First-principles data

DFT-PBEsol predicts that KC (No. 71) has a lattice parameter along the a axis of 4.674 angstrom, a unit cell dimension b of 5.965 angstrom, a length of lattice vector c of 7.225 angstrom, a D$_{calc}$ of 1.685 g cm⁻³, a nearest-neighbor distance averaged over all atoms of 2.111 angstrom and a shortest nearest-neighbor distance of 1.265 angstrom. When KC (I41/acd) is measured, the density is 1.62 g/cm³ (X-ray).

DFT-PBE gives MoP (No. 194) a lattice parameter along the a axis of 3.230 angstrom, a length of lattice vector c of 6.440 angstrom, a D$_{calc}$ of 7.244 g cm⁻³, a nearest-neighbor distance averaged over all atoms of 2.464 angstrom and a shortest nearest-neighbor distance of 2.464 angstrom. Experimentally, MoP (hexagonal, P-6m2) has a density of 7.34 g/cm³ (298 K).

DFT-PBEsol predicts that the point defect $\mathrm{O_{N}}$ in MoN (No. 194) (1 of 16 replaced) has a lattice parameter along the a axis of 2.835 angstrom, a length of lattice vector c of 11.34 angstrom, a doped-site bond distance d$_{avg}$, averaged over the 6 nearest neighbours of 2.214 angstrom and a change in average atomic volume of 0.347 %.

DFT-PBEsol gives alpha-cristobalite SiO2 (P41212) a lattice parameter along the a axis of 5.047 angstrom, a length of lattice vector c of 7.038 angstrom, a D$_{calc}$ of 2.226 g cm⁻³, a nearest-neighbor distance averaged over all atoms of 1.620 angstrom and a mean separation ⟨d⟩ between silicon and its 4 closest neighbors of 1.620 angstrom. In experiments on SiO2 (P41212), a = 4.973, c = 6.927 Å (low cristobalite, from used silica brick, X-ray diffraction) and the density is 2.3 g/cm³ (low cristobalite, 296 K).

r2SCAN+D3(BJ) predicts that the point defect $\mathrm{In_{Ta}}$ in MoTaS$_{3}$Se (No. 156) (1 of 4 replaced) has a lattice parameter along the a axis of 3.317 angstrom, a length of lattice vector c of 12.43 angstrom, a doped-site bond distance d$_{avg}$, averaged over the 6 nearest neighbours of 2.576 angstrom and a change in average atomic volume of 2.413 %.

DFT-PBEsol gives W$_{2}$Ti (No. 69) a lattice parameter along the a axis of 3.140 angstrom, a unit cell dimension b of 4.491 angstrom, a length of lattice vector c of 13.35 angstrom, a D$_{calc}$ of 14.66 g cm⁻³, a nearest-neighbor distance averaged over all atoms of 2.713 angstrom and a shortest nearest-neighbor distance of 2.703 angstrom.

DFT-PBEsol predicts that In2Al3As5 (Cm) has a lattice parameter along the a axis of 7.137 angstrom, a unit cell dimension b of 20.65 angstrom and a length of lattice vector c of 4.120 angstrom.

DFT-PBE predicts that the point defect $\mathrm{Sb_{Te}}$ in zinc-blende HgTe (doped with 6.25% antimony) has a lattice parameter along the a axis of 6.646 angstrom, a doped-site bond distance d$_{avg}$, averaged over the 4 nearest neighbours of 2.767 angstrom and a change in average atomic volume of -0.455 %.

DFT-PBE gives a freestanding sheet of TaSe$_{2}$ a lattice parameter along the a axis of 3.470 angstrom, a nearest-neighbor distance averaged over all atoms of 2.614 angstrom, a geometric thickness (center to center of the outermost atoms) of 3.357 angstrom and a mean separation ⟨d⟩ between selenium and its 3 closest neighbors of 2.614 angstrom.

DFT-PBE gives P substituting for Ge (site 2 of 2) in GeSi5 (P3m1) (1 in 6) a lattice parameter along the a axis of 3.873 angstrom, a length of lattice vector c of 19.14 angstrom, a doped-site bond distance d$_{avg}$, averaged over the 4 nearest neighbours of 2.342 angstrom and a change in average atomic volume of -0.729 %.

DFT-PBE gives YScAlN3 (P3m1) a lattice parameter along the a axis of 3.209 angstrom and a length of lattice vector c of 7.772 angstrom.

DFT-r2SCAN gives TlNi$_{2}$S$_{2}$ (No. 139) a lattice parameter along the a axis of 3.769 angstrom, a length of lattice vector c of 12.80 angstrom, a D$_{calc}$ of 7.045 g cm⁻³, a nearest-neighbor distance averaged over all atoms of 2.450 angstrom and a shortest nearest-neighbor distance of 2.228 angstrom. Experimentally, it has a = 3.792 Å (X-ray diffraction).

DFT-PBEsol gives Ti$_{2}$SrBaO$_{6}$ (No. 6) a lattice parameter along the a axis of 3.933 angstrom, a unit cell dimension b of 7.860 angstrom and a length of lattice vector c of 3.981 angstrom.

DFT-PBEsol gives the point defect $\mathrm{Pt_{Ni}}$ in half-Heusler NiScSb (No. 216) (1 of 16 replaced) a lattice parameter along the a axis of 6.052 angstrom, a doped-site bond distance d$_{avg}$, averaged over the 8 nearest neighbours of 2.689 angstrom and a change in average atomic volume of 1.031 %.

DFT-PBE gives the point defect $\mathrm{P_{Si}}$ in Si$_{4}$C$_{3}$Ge (No. 121) (1 of 16 replaced) a lattice parameter along the a axis of 4.704 angstrom, a length of lattice vector c of 9.166 angstrom, a doped-site bond distance d$_{avg}$, averaged over the 3 nearest neighbours of 1.899 angstrom and a change in average atomic volume of -0.627 %.

DFT-r2SCAN predicts that the point defect $\mathrm{In_{W}}$ (site 2 of 2) in WSiC$_{2}$ (No. 156) (doped with 12.5% indium) has a lattice parameter along the a axis of 3.114 angstrom, a length of lattice vector c of 11.16 angstrom, a doped-site bond distance d$_{avg}$, averaged over the 4 nearest neighbours of 2.175 angstrom and a change in average atomic volume of 1.708 %.

DFT-PBEsol predicts that CsNC (No. 38) has a lattice parameter along the a axis of 3.986 angstrom, a unit cell dimension b of 5.749 angstrom and a length of lattice vector c of 6.421 angstrom.

DFT-PBEsol gives the point defect $\mathrm{Al_{Sn}}$ (site 2 of 2) in Sn$_{2}$PbC$_{3}$ (No. 156) (1 of 8 replaced) a lattice parameter along the a axis of 3.576 angstrom, a length of lattice vector c of 8.808 angstrom, a doped-site bond distance d$_{avg}$, averaged over the 4 nearest neighbours of 2.066 angstrom and a change in average atomic volume of -1.990 %.

DFT-PBEsol predicts that the point defect $\mathrm{Ag_{Zn}}$ in AlGaZnO$_{4}$ (No. 74) (1 of 4 replaced) has a lattice parameter along the a axis of 5.805 angstrom, a unit cell dimension b of 5.901 angstrom, a length of lattice vector c of 8.332 angstrom, a doped-site bond distance d$_{avg}$, averaged over the 4 nearest neighbours of 2.102 angstrom and a change in average atomic volume of 2.534 %.

DFT-PBEsol predicts that AlBiO$_{3}$ (No. 99) has a lattice parameter along the a axis of 3.630 angstrom, a length of lattice vector c of 4.430 angstrom, a D$_{calc}$ of 8.076 g cm⁻³, a nearest-neighbor distance averaged over all atoms of 1.933 angstrom and a mean separation ⟨d⟩ between aluminum and its 5 closest neighbors of 1.861 angstrom. Experimentally, AlBiO3 (perovskite, R3c) has a density of 8.201 g/cm³ (from unit-cell volume).

PBE+D3(BJ) predicts that GaIn$_{2}$Se$_{3}$ (No. 8) has a lattice parameter along the a axis of 19.98 angstrom, a unit cell dimension b of 3.932 angstrom, a length of lattice vector c of 9.366 angstrom, a D$_{calc}$ of 5.394 g cm⁻³, a nearest-neighbor distance averaged over all atoms of 2.561 angstrom and a ∠(a, c) of the conventional cell of 116.1 °.

DFT-PBEsol predicts that In$_{2}$AgLiTe$_{4}$ (No. 82) has a lattice parameter along the a axis of 6.434 angstrom and a length of lattice vector c of 12.64 angstrom.

DFT-PBE gives P2-type CoNaO$_{2}$ a lattice parameter along the a axis of 2.923 angstrom and a length of lattice vector c of 10.48 angstrom.

r2SCAN+D3(BJ) gives HfZrS4 (C2/m) a lattice parameter along the a axis of 13.31 angstrom, a unit cell dimension b of 3.651 angstrom, a length of lattice vector c of 6.322 angstrom, a D$_{calc}$ of 4.886 g cm⁻³, a nearest-neighbor distance averaged over all atoms of 2.544 angstrom and a ∠(a, c) of the conventional cell of 118.3 °.

DFT-PBE predicts that the point defect $\mathrm{Cd_{In}}$ (site 4 of 6) in In$_{3}$As$_{2}$Sb (No. 8) (doped with 8.33% cadmium) has a lattice parameter along the a axis of 23.41 angstrom, a unit cell dimension b of 4.436 angstrom, a length of lattice vector c of 7.787 angstrom, a doped-site bond distance d$_{avg}$, averaged over the 4 nearest neighbours of 2.723 angstrom and a change in average atomic volume of -0.481 %.

DFT-PBEsol gives a sheet of TiZrPTe2 a lattice parameter along the a axis of 3.686 angstrom and a geometric thickness (center to center of the outermost atoms) of 6.458 angstrom.

DFT-PBEsol gives the point defect $\mathrm{Ga_{Al}}$ (next to 1 As and 3 P) in Al$_{3}$P$_{2}$As (No. 21) (1 of 12 replaced) a lattice parameter along the a axis of 5.541 angstrom, a unit cell dimension b of 16.59 angstrom, a length of lattice vector c of 5.541 angstrom, a doped-site bond distance d$_{avg}$, averaged over the 4 nearest neighbours of 2.391 angstrom and a change in average atomic volume of -0.119 %.

DFT-PBEsol predicts that Zn$_{3}$STe$_{2}$ (No. 156) has a lattice parameter along the a axis of 4.135 angstrom, a length of lattice vector c of 10.11 angstrom, a D$_{calc}$ of 5.360 g cm⁻³, a nearest-neighbor distance averaged over all atoms of 2.472 angstrom and a shortest nearest-neighbor distance of 2.316 angstrom.

DFT-PBEsol predicts that Al$_{4}$NiCoRu$_{2}$ (No. 166) has a lattice parameter along the a axis of 4.118 angstrom and a length of lattice vector c of 20.16 angstrom.

DFT-PBE gives the point defect $\mathrm{Ga_{Sc}}$ in B1 ScN (1 of 16 replaced) a lattice parameter along the a axis of 4.507 angstrom, a doped-site bond distance d$_{avg}$, averaged over the 6 nearest neighbours of 2.246 angstrom and a change in average atomic volume of -0.722 %.

PBE+D3(BJ) gives Ga$_{3}$In$_{3}$Se$_{4}$Te$_{2}$ (No. 8) a lattice parameter along the a axis of 16.71 angstrom, a unit cell dimension b of 4.000 angstrom, a length of lattice vector c of 12.60 angstrom, a D$_{calc}$ of 5.433 g cm⁻³, a nearest-neighbor distance averaged over all atoms of 2.560 angstrom and a ∠(a, c) of the conventional cell of 125.3 °.

DFT-r2SCAN predicts that InAgS$_{2}$ (No. 33) has a lattice parameter along the a axis of 7.048 angstrom, a unit cell dimension b of 8.298 angstrom, a length of lattice vector c of 6.744 angstrom, a D$_{calc}$ of 4.830 g cm⁻³, a nearest-neighbor distance averaged over all atoms of 2.494 angstrom and a shortest nearest-neighbor distance of 2.472 angstrom. Experiment gives it a = 6.997, b = 8.273, c = 6.694 Å (diffraction, on the paper's own axes). Experiment gives InAgS2 (chalcopyrite, I-42d) a density of 5 g/cm³ (low-temperature form).